NaSbS2 (sodium antimony disulfide) in C2/m, (001) biaxial strain, ε∥ = +3%, ε⊥ = 0
functional: PBEsol
remark: doubtful
E_strained − E_unstrained: 12.21 meV/atom

NiFe in R-3m
functional: LDA
magnetic moment: 1.51 μB/atom
observed: Fe0.5Ni0.5 (alloy, Fm-3m): saturation moment per atom = 1.69 μB (experimental value quoted from Swartzendruber et al.)

UReB3 in P63/mmc, (0001) in-plane biaxial strain of +3.6%
functional: SevenNet-l3i5 (machine-learned potential)
remark: without LO-TO splitting
highest-frequency Γ mode without LO–TO splitting: 768 cm^-1

Ba2AgAuTe2F2 in P-4m2
functional: HLE16
harmonic average of the effective mass of holes over crystal directions: 0.773 m0

Cr3Ru in Cmcm
functional: PET-OMat-S (machine-learned potential)
bulk modulus B0: 223 GPa

Co2FeSi in Fm-3m, [001], [110] shear strain component = +5.4%
functional: WC
average electron speed at the Fermi level: 2.151 10⁵ m/s
spin polarization near the Fermi level: -68.41 %
maximum local spin moment: 2.637 μB
observed: unstrained Co2FeSi (L2_1 full Heusler, Fm-3m): ordered moment = 2.6 μB (for Fe, 300 K, XMCD at L2)

SrPt2As in I-42d
functional: PBEsol
atomic volume: 26.0 Å³ per atom

rock-salt TaC in Fm-3m, -3.6% biaxial strain in the (111) plane, other dimensions held
functional: AM05
density of states within about 0.2 eV of the Fermi energy: 0.287 states/eV per atom
average electron speed at the Fermi level: 10.09 10⁵ m/s

ordered Ta0.2Nb0.8Mo in P4/mmm
functional: GAM
E_f: -0.12 eV per atom

PtNi3Al4 in Im-3m
functional: r2SCAN
atomic volume: 12.5 Å³ per atom

C8H12 in C2/c, at 6 GPa
functional: PBEsol+D3(BJ)
average electron effective mass: 1.00 m0

ordered Ga0.75Al0.25Se0.625S0.375 in P3m1, (0001) in-plane biaxial strain of +1.5%
functional: rev-vdW-DF2
harmonic average of the effective mass of holes over crystal directions: 0.334 m0
E_strained − E_unstrained: 3.551 meV/atom
mean biaxial stress (tension positive): 1.652 GPa

Mg6FeCoC8 in P-1
functional: PBEsol
magnetic moment: 0.06 μB/atom

InAlO3 in R3c
functional: MACE-MPA-0+D3(BJ) (machine-learned potential)
min. optical phonon freq. at Γ (imag. as negative): 140.2 cm^-1

Ruddlesden–Popper Sr3Ti2O7 in I4/mmm, -3% biaxial strain in the (110) plane
functional: EV93
calculated direct band gap: 2.309 eV

Ca3Sc2O6 in I4/mmm, lattice parameters set to Ca3Al2O6 values
functional: HSE06
remark: doubtful
average electron effective mass: 1.16 m0

YTaN2O in Pmc21, 10 GPa
functional: SOGGA
calculated direct band gap: 1.709 eV
observed: YTaN2O (alloy, Pnma) at ambient pressure: band gap = 2.1 eV (diffuse reflectance)

Ir3Co in Imm2, spins parallel
functional: PBEsol
atomic volume: 13.4 Å³ per atom

Y5As in R-3m
functional: LDA
remark: doubtful: it includes the strain energy of another functional's geometry
E_f: -0.36 eV per atom

Ti3TaSn2 in P-3m1
functional: PET-OMAD-S (machine-learned potential)
atomic volume: 17.7 Å³ per atom

Ti3TaCo4Al4 in Pmm2
functional: r2SCAN
density of states within about 0.4 eV of the Fermi energy: 0.922 states/eV per atom

VMo2NbS8 in P2/m
functional: PET-OMAD-S (machine-learned potential)
atomic volume: 16.2 Å³ per atom

B4 magnesium selenide, uniaxially strained by -0.75% along [1-100]
functional: PBEsol
calculated band gap Eg: 2.55 eV
observed: unstrained MgSe (zinc blende, F-43m): band gap = 4.05 eV (300 K)

Ag3Mn3VTe8 in R-3m
functional: r2SCAN
polycrystalline transverse sound velocity: 1.591 km/s
θD from elastic constants: 180.4 K